[r²SCAN+U] FeTaO4 (P2_1/c): mean atomic volume = 11.2 Å³ per atom
[DFT (r2SCAN)] MgWSiN4 (R3), no spin: mean atomic volume = 13.3 Å³ per atom
[rev-vdW-DF2] alpha-CF4 (C2/c): mean atomic volume = 13.4 Å³ per atom [experiment: volume = 13.32 Å³/atom (diffraction)]
[hybrid DFT (HSE06)] ScMo(BO3)2 (R-3): mean atomic volume = 10.0 Å³ per atom
[DFT (r2SCAN)] CaCo2As2 (I4/mmm): mean atomic volume = 16.2 Å³ per atom
[hybrid DFT (HSE06)] Mg4ZnS5 (P3m1): mean atomic volume = 18.3 Å³ per atom
[r²SCAN0] Cs2HfF6 (P-3m1): mean atomic volume = 19.4 Å³ per atom [experiment: volume = 19.65 Å³/atom (diffraction)]
[DFT (r2SCAN)] MgTa2O6 (P4_2/mnm): mean atomic volume = 11.4 Å³ per atom [experiment: volume = 11.38 Å³/atom (diffraction)]
[r²SCAN+rVV10] AgIn3Sb2Te2 (P-4m2): mean atomic volume = 34.1 Å³ per atom
[r²SCANh] TaSbO4 (C2/c): mean atomic volume = 13.2 Å³ per atom [experiment: TaSbO4 (Pnna): volume = 13.37 Å³/atom (diffraction)]
[r²SCAN+rVV10] Cu2AuTaTe4 (P-3m1): mean atomic volume = 23.6 Å³ per atom
[DFT (r2SCAN)] Zr6RuOs2 (I4/mcm): mean atomic volume = 20.5 Å³ per atom